Simulation summary

We ran PBEsol on 4H-Ge (space group P63/mmc) (remark: without LO-TO splitting) and found that its highest Γ-point phonon frequency is 287 cm^-1. As measured, Ge (Fd-3m) has a highest zone-centre phonon of 301 cm⁻¹ (Raman spectroscopy).
We ran PBEsol on ordered In0.25Al0.75N (space group Pm) (+3% biaxial strain in the (001) plane) and found that its a-axis length is 5.350 Å, its b-axis lattice constant is 3.295 Å, its unit-cell edge length c is 5.478 Å, its density ρ is 4.330 g/cc, its average nearest-neighbor distance is 1.934 Å and its min. Al–1NN distance is 1.858 Å.
When PtSbS (space group P213) (at 4 GPa) is calculated with MACE-MPA-0 (machine-learned potential), the volume is 19.6 Å3/atom.
We ran MACE-MPA-0 (machine-learned potential) on MgSc2Ni (space group P4/mmm) (remark: without LO-TO splitting) and found that its highest Γ-point phonon frequency is 222 cm^-1.
We ran r2SCAN on BaAgNiAl5 (space group C2/m) (+1.5% uniaxial strain along [010]) and found that its longest Ni–neighbour distance in the first coordination sphere is 2.510 Å and its avg. transverse strain εT is -0.251 %.
We ran TPSS on Tl3AsSe3 (space group R3m) (+2.25% uniaxial strain along [1-100]) and found that its volume is 29.7 Å3/atom. When unstrained Tl3AsSe3 (R3m) is measured, the volume is 28.50 Å³/atom (diffraction).
We ran HSE06 on CdHg4STe4 (space group Imm2) (on the lattice of MgHg4STe4) and found that its calculated E_gap is 0.16 eV.
We ran PBEsol on orthorhombic SrCuO2 (+2% uniaxial strain along [010], other dimensions held) (remark: doubtful) and found that its E_strained − E_unstrained is 3.146 meV atom⁻¹ and its uniaxial stress (+ tensile, − compressive) is 3.860 GPa.
When SrCaInN (space group Cmcm) is calculated with r²SCAN+SOC (remark: doubtful: it includes the strain energy of another functional's geometry), the ΔHf is -0.77 eV/atom.
When Mn6SSeTe4 (space group P3m1) is calculated with HSE06, the maximum site-projected spin moment is 4.578 μB.
We ran HSE06 on HfRh4In2Si (space group P4/mmm) (-1% biaxial strain in the (001) plane) and found that its volume is 15.4 Å3/atom.
We ran HSE06 on ordered Ba0.5Sr0.5In2O4 (space group P-31m) and found that its volume is 17.7 Å3/atom.